Simulation summary

[rVV10] monoclinic C₄H₉N₇ in P2₁/m, at p = 6 GPa: cell volume per atom = 7.2 A^3/atom; vs experiment: C4H9N7 (P21/m) at ambient pressure: volume 9.42 Å³/atom (273 K, diffraction)
[PET-MAD-S 1.6 (machine-learned potential)] monoclinic Cd₂Zn₂Se₃Te in C2, under biaxial strain of +1% in the (001) plane: cell volume per atom = 27.3 A^3/atom